Simulation summary

1. WO₂F₂ (Cmcm): hybrid DFT (HSE06) calculated band gap 4.23 eV
2. WNiB (Pnma): DFT (r2SCAN) calculated band gap 0.00 eV
3. calciotantite (CaTa₄O₁₁): hybrid DFT (HSE06) calculated band gap 5.15 eV [measured: band gap = 4.4 eV (powder)]
4. ZnRh₃O₆ (Cmmm): hybrid DFT (HSE06) calculated band gap 0.00 eV
5. Na₃PmAc₂Te₆ (C2/m): hybrid DFT (HSE06) (remark: 4f levels left out) calculated band gap 2.08 eV
6. HgC₄N₂H₄Cl₂ (Imma): hybrid DFT (HSE06) calculated band gap 3.42 eV
7. K2N3 (Fdd2): hybrid DFT (HSE06) calculated band gap 0.00 eV
8. half-Heusler HfCoSb: hybrid DFT (HSE06) calculated band gap 1.48 eV
9. K₄CaMn₃F₁₂ (Im3̄m): r²SCAN+U calculated band gap 3.91 eV
10. FeCr₂TiO₆ (P1): hybrid DFT (HSE06) calculated band gap 2.14 eV
11. BaAlGe3 (Fmm2): DFT (r2SCAN) calculated band gap 0.00 eV
12. Y₂VNi₉ (P4/mmm): DFT (r2SCAN) calculated band gap 0.00 eV
13. BaAgAuSn₂ (I4̄m2): DFT (r2SCAN) calculated band gap 0.00 eV
14. Na2UZr2S6 (C2/m): hybrid DFT (HSE06) calculated band gap 0.00 eV
15. Pt5PbSi (P4/mmm): hybrid DFT (HSE06) calculated band gap 0.00 eV
16. Fr3Cu2Cl6 (I4/mmm): hybrid DFT (HSE06) calculated band gap 0.00 eV
17. Pd₇Cu₂Zn₂ (C2/m): DFT (r2SCAN) calculated band gap 0.00 eV
18. HgGaI (P3m1): hybrid DFT (HSE06) calculated band gap 0.00 eV
19. Ba4AuN (Cmcm): DFT (r2SCAN) calculated band gap 0.00 eV
20. Er₃B₅O₁₂ (Pmna): hybrid DFT (HSE06) (remark: 4f levels left out) calculated band gap 7.11 eV
21. C₁₀H₁₂MnO₄P (P1̄): hybrid DFT (HSE06) calculated band gap 4.41 eV
22. KMn2O(HPO4)(PO4) (P21/m): hybrid DFT (HSE06) calculated band gap 2.36 eV
23. RaBi2F8 (C2/m): DFT (r2SCAN) calculated band gap 4.83 eV
24. C₂₆H₃₂N₂ (P1̄): hybrid DFT (HSE06) calculated band gap 2.54 eV